Simulation summary

Q: What does r2SCAN meta-GGA give for tetragonal CuPt12Co3 (space group P4/mmm, #123)?
A: The density of states at the Fermi level is 0.85 per eV per atom.

Q: What does r2SCAN meta-GGA give for hexagonal Bi3Sn3Zr10 (space group P-62m, #189)?
A: The formation energy is -0.53 eV atom⁻¹.

Q: What does r2SCAN meta-GGA give for monoclinic Ba2SiS8O28 (space group P21/c, #14)?
A: The r2SCAN-calculated gap in the absence of spin-orbit effects is 5.94 eV.

Task: estimate the r2SCAN meta-GGA result for rhombohedral ZnPd6Sr2B (space group R-3m, #166).
Answer: reflection dip wavelength λ_dip 460 nm and R at the reflectance dip 50 %

Q: What does r2SCAN meta-GGA give for rhombohedral CoV3Ta2 (space group R-3m, #166)?
A: The unscreened free-carrier plasma energy ħω_p is 3.56 eV, the lowest-energy plasmon is 20.96 eV, the percentage of solar radiation absorbed by an opaque slab is 39 %, the visible light transmission (VLT) through a 10 nm film is 13 %, the spectral width of the hyperbolic regime is 0.00 eV and the ⟨ε2^inter⟩ (800–2500 nm) is 43.

Q: What does HSE06 hybrid DFT give for Ho3GaS6 (space group Cmc21) (remark: 4f levels left out)?
A: The calculated direct band gap is 3.08 eV.
Experiment gives it a band gap of 3.03 eV (powder, optical absorption edge).

Q: What does r2SCAN meta-GGA give for Ni8ZnP2 (space group P-1) (remark: metallic, and in good metals electrons carry most of the heat)?
A: The Pugh's ratio B/G is 3.57, the longitudinal sound velocity is 5.78 km s⁻¹, the sound velocity vT (shear mode) is 2.61 km s⁻¹, the Debye velocity is 2.95 km s⁻¹, the Debye temperature is 395 K and the minimal lattice thermal conductivity (k_min) is 1.2 W/(m K).

Q: What does r²SCAN+rVV10 give for triclinic C28H12F4I2N2 (space group P-1, #2)?
A: The electron effective mass me* along the a direction is 3.2 m_e.

Task: estimate the r2SCAN meta-GGA result for Rh3Zn2Ga (space group P4/mmm).
Answer: Drude plasma energy ħΩ_p 6.14 eV, rms band velocity at the Fermi level 7.59 ×10⁵ m/s, product of resistivity and mean free path 10.3 ×10⁻¹⁶ Ω m², minimum unscreened plasma frequency 5.65 eV, highest plasma frequency ωp in any direction 6.37 eV and product of bulk resistivity and mean free path (ρ0λ) along the optimal axis 9.39 ×10⁻¹⁶ Ω m²

Q: What does r2SCAN meta-GGA give for cubic InPd (space group P213, #198)?
A: The density of states at the Fermi level is 0.32 per eV per atom.

Task: estimate the r2SCAN meta-GGA result for Ba7Ga10 (space group R-3m).
Answer: formation energy -0.50 eV atom⁻¹

Q: What does r2SCAN meta-GGA give for tetragonal IrCoMn2 (space group I-4m2, #119)?
A: The m(Co) is 1.89 μ_B and the m(Ir) is 0.34 μ_B.

Q: What does r2SCAN meta-GGA give for monoclinic KCsCN2 (space group Cm, #8)?
A: The V/N is 21.9 Å^3/atom.

Q: What does r2SCAN meta-GGA give for orthorhombic NiCr5V6 (space group Immm, #71)?
A: The m(Ni) is -0.36 μ_B.

Q: What does r2SCAN meta-GGA give for monoclinic ZnV5 (space group C2/m, #12)?
A: The ε2 at 0.5 eV excluding the intraband (Drude) term is 116, the ε2 at 0.75 eV excluding the intraband (Drude) term is 72, the ε2 at 1 eV excluding the intraband (Drude) term is 51, the ε2 at 1.25 eV excluding the intraband (Drude) term is 40, the ε2 at 1.5 eV excluding the intraband (Drude) term is 32 and the ε2 at 2 eV excluding the intraband (Drude) term is 25.

Task: estimate the r2SCAN meta-GGA result for Sr8Ag2Zn (space group Cm).
Answer: V/N 43.0 Å^3/atom

Task: estimate the r2SCAN meta-GGA result for orthorhombic Ga3ScLa (space group Cmcm, #63).
Answer: electron occupation of the 4s subshell per gallium atom 1.0, occupied Ga 4s band centre relative to EF -6.49 eV, electron occupation of the 4p subshell per gallium atom 2.4 and occupied Ga 4p band centre relative to EF -2.24 eV

Q: What does r²SCAN+U give for Nb-1212 (NbCu2GdSr2O8) (space group I4/mcm, #140)?
A: The mean atoms-in-molecules (AIM) charge on Sr is 1.64 e, the mean atoms-in-molecules (AIM) charge on Gd is 2.14 e, the mean atoms-in-molecules (AIM) charge on Cu is 1.11 e, the mean atoms-in-molecules (AIM) charge on Nb is 2.86 e and the mean atoms-in-molecules (AIM) charge on O is -1.31 e.

Q: What does r2SCAN meta-GGA give for VCoPt (space group Cmcm)?
A: The V/N is 13.2 Å^3/atom.

Task: estimate the r²SCAN+U+rVV10 result for triclinic HfCu2RbCl8 (space group P-1, #2).
Answer: magnetic moment per atom 0.00 μB per atom

Task: estimate the r2SCAN meta-GGA result for tetragonal Ni2Mg2Ca (space group I4/mmm, #139).
Answer: ε2 at 0.5 eV excluding the intraband (Drude) term 66, ε2 at 0.75 eV excluding the intraband (Drude) term 22, ε2 at 1 eV excluding the intraband (Drude) term 21, ε2 at 1.25 eV excluding the intraband (Drude) term 34, ε2 at 1.5 eV excluding the intraband (Drude) term 26 and ε2 at 2 eV excluding the intraband (Drude) term 19

Task: estimate the r2SCAN meta-GGA result for LiRh3Sn5 (space group Pbcm).
Answer: electron occupation of the 4d subshell per rhodium atom 8.5, occupied Rh 4d band centre relative to EF -2.75 eV, electron occupation of the 5s subshell per tin atom 1.4, occupied Sn 5s band centre relative to EF -7.55 eV, electron occupation of the 5p subshell per tin atom 2.5 and occupied Sn 5p band centre relative to EF -3.48 eV

Task: estimate the r²SCAN+rVV10 result for cubic NaRb2SbCl6 (space group Fm-3m, #225).
Answer: average electron effective mass 0.62 m_e

Q: What does r2SCAN meta-GGA give for monoclinic Th5LaS6 (space group C2/m, #12)?
A: The V/N is 23.7 Å^3/atom.